Computed values

crystal, symmetry, system, method, remark, result, experiment
MgZn₂S₂Se, No. 156, -, DFT (PBE), -, Debye characteristic temperature from elastic data 312.1 K, -
Ba2CoMoO6, Fm-3m, -2% biaxial strain in the (001) plane, SevenNet-l3i5 (machine-learned potential), -, atomic volume 14 A^3/atom, unstrained Ba2CoMoO6 (Fm-3m): volume 13.22 Å³/atom (diffraction)
BiAlO₃, No. 160, -1.5% biaxial strain in the (0001) plane, PBE+D3(BJ), -, atomic volume 11 A^3/atom, -
HfMoN₂, No. 156, -, PET-OMat-S (machine-learned potential), -, heat of formation -0.9 eV/atom, -
indium(II) selenide, -, two-dimensional (2D) nanosheet, SevenNet-0 (machine-learned potential), without LO-TO splitting, highest phonon wavenumber at q = 0 (without LO–TO splitting) 231 1/cm, -
MgScS₂I, No. 119, on the lattice of MgScSe2I, DFT (PBEsol), -, lowest Γ-point phonon frequency excluding acoustic modes (imaginary reported as negative) 40.09 1/cm; mean electronic dielectric constant ε∞ 5.344; directionally averaged long-wavelength refractive index 2.312, -
CdHg₂Te₃, No. 5, +3% uniaxial strain along [100], r2SCAN meta-GGA, doubtful, mean electronic dielectric constant ε∞ 10.66; directionally averaged long-wavelength refractive index 3.265, -
Cr3ReSi4, R3, -, LAK, -, electronic density of states near the Fermi level (within about 0.2 eV) 0.477 states/eV per atom; spin polarisation of the electronic states near the Fermi level 32.76 %, -
BaSrAs, Imm2, -, MACE-MPA-0 (machine-learned potential), -, heat of formation -0.8 eV/atom, -
InGaSn₂O₆, No. 146, -, DFT (PBE), -, heat of formation -1.4 eV/atom, -
bismuth(III) chloride, -, two-dimensional (2D) nanosheet, HSE06@PBE, -, calculated Eg^dir 4.348 eV, -
Pb₂SeTe, No. 166, at 2 GPa, AM05, -, atomic volume 30 A^3/atom, -
TiSiC₂, No. 160, +0.75% biaxial strain in the (0001) plane, DFT (PBEsol), -, E_strain 1.580 meV/atom; average of the two in-plane principal stresses (tension taken as positive) 2.952 GPa, -
Ag₃In, No. 164, -, PET-MAD-S 1.6 (machine-learned potential), -, heat of formation 0.0 eV/atom, -
TaNb4N5, P-6m2, -, PET-OMat-S (machine-learned potential), -, lowest Γ-point phonon frequency excluding acoustic modes (imaginary reported as negative) 95.01 1/cm, -
AuCu₃O₂, No. 166, at 2.5 GPa, BLYP, -, directional harmonic mean hole mass ⟨1/mh*⟩⁻¹ 0.407 m₀, -
V₃BiSb, No. 166, +1% biaxial strain in the (0001) plane, PET-OMat-S (machine-learned potential), -, E_strain 1.208 meV/atom; average of the two in-plane principal stresses (tension taken as positive) 1.137 GPa, -
SrV₂As₂, No. 164, -, DFT (PBE), -, calculated VBM–CBM gap 0.0 eV, -
Ti2SiGe, C2/m, +5.4% shear strain between [001] and [010], r2SCAN meta-GGA, doubtful, Fermi velocity averaged over the Fermi surface 3.719 10⁵ m/s, -
Sr₂HfZrO₆, No. 25, at 6 GPa, optB88-vdW, doubtful, average electron effective mass 0.50 m₀, -
BaSrZr₂O₆, No. 225, -, DFT (PBE), -, ρ 5.616 g cm⁻³; mean distance to the closest neighbouring atom 2.277 angstrom; unit cell dimension a 8.413 angstrom; average nearest-neighbor distance at the 6-coordinate Zr site 2.103 angstrom, -
BiSb₃S₆, No. 160, -, DFT-LDA, -, G_Hill 31.44 GPa; Hill Young's modulus EH 77.59 GPa; elastic constant C11 112.8 GPa; elastic constant C12 32.62 GPa; elastic constant C13 29.30 GPa; elastic constant C33 55.55 GPa, -
Pb₂Zn₂S₃Se, No. 156, on the lattice of Cd2Zn2S3Se, r2SCAN meta-GGA, -, calculated Eg^dir 1.394 eV, -
Al4TeSe2S, R3m, -, PET-MAD-S 1.6+D3(BJ) (machine-learned potential), -, lowest Γ-point phonon frequency excluding acoustic modes (imaginary reported as negative) 21.08 1/cm, -
CoNiGeSi, No. 25, -, rev-vdW-DF2, doubtful: it relaxed to a cell whose proportions differ from the given one's by over 8%, electronic density of states near the Fermi level (within about 0.2 eV) 0.562 states/eV per atom; Fermi velocity averaged over the Fermi surface 3.118 10⁵ m/s, -
VSnSSe3, Pm, -, PBE+D3(BJ), -, average nearest-neighbor distance at the 6-coordinate Sn site 2.700 angstrom, -
L12 FeNi₃, No. 221, +1% uniaxial strain along [111], DFT (PBEsol), -, calculated VBM–CBM gap 0.0 eV, -
matlockite-type BaFCl, -, +0.8% biaxial strain in the (001) plane, PBE+D3(BJ), -, atomic volume 24 A^3/atom, unstrained BaFCl (P4/nmm): volume 23.25 Å³/atom (diffraction)
Sn4S3Se, Imm2, -, HSE06@PBE, -, calculated VBM–CBM gap 0.6 eV, "SnS0.75Se0.25 (alloy, orthorhombic, Pnma): smallest direct gap 1.2 eV (film, UV-Vis transmission)"
GeSi₂N₄, No. 9, +0.5% biaxial strain in the (010) plane, DFT (PBE), -, longest Ge–X distance (X = first-shell neighbor) 1.874 angstrom; perpendicular strain ε⊥ along the (010) normal -0.305 %, -
hafnium(IV) carbide, No. 225, on the lattice of TaC, PET-OMAD-S (machine-learned potential), -, K0 390 GPa, unstrained HfC (Fm-3m): bulk modulus 242 GPa (room-temperature experiment of Brown et al. 1966)
diantimony trisulfide, -, "two-dimensional (2D) nanosheet, +1% biaxial strain in its plane", SCAN, -, E_strain 1.246 meV/atom; mean in-plane stress (σxx + σyy)/2 (negative in compression) 1.062 N/m, -